DFT results

Formula, Space group, Case, Theory, Result, measured
NbV3Ni2, No. 42, cell parameters taken from Ta3NbNi2, DFT-PBEsol, lowest optical phonon at the zone centre (negative if imaginary) 75.73 cm⁻¹, -
SrMgAl3, No. 119, -, BEEF-vdW, density of states within about 0.2 eV of the Fermi level 0.271 states/eV per atom, -
TiRuWN3, No. 174, -, MACE-MPA-0 (machine-learned potential), formation energy -0.52 eV per atom, -
ZrCuAl2, Cmcm, -, PET-OMat-S (machine-learned potential), lowest optical phonon at the zone centre (negative if imaginary) 105.9 cm⁻¹, -
RaGaO6I, No. 149, -, r2SCAN+D4, static dielectric constant 9.4, -
NiPtF6, No. 148, -, BLYP, volume 12.8 Å³ per atom, volume = 12.00 Å³/atom (diffraction)
SrCa2Zn, No. 123, -, PET-OMat-S (machine-learned potential), volume 36.0 Å³ per atom, -
CsLi2P, No. 166, -, DFT-PBEsol, formation energy -0.55 eV per atom, -
Cd2HgZnTe4, No. 156, -, DFT-r2SCAN, lowest optical phonon at the zone centre (negative if imaginary) 19.93 cm⁻¹; mean lattice thermal conductivity at 300 K 1.795 W/(m K); lattice thermal conductivity across the c axis at 300 K 1.990 W/(m K); lattice thermal conductivity along the c axis at 300 K 1.407 W/(m K); mean lattice thermal conductivity at 300 K with a single isotope of each element 1.813 W/(m K), -
Sr2CdPbS4, No. 10, -, DFT (LDA), volume 24.2 Å³ per atom, -
SrLa2SnO6, No. 148, -, HSE06+BSE, refractive index at 589 nm with excitons 2.094, -
NbTa2Mo3, Cmm2, -, DFT-PBEsol, lowest optical phonon at the zone centre (negative if imaginary) 61.73 cm⁻¹; electron-phonon coupling constant λ 0.408; electrons' mean free path at 300 K 9.671 nm, -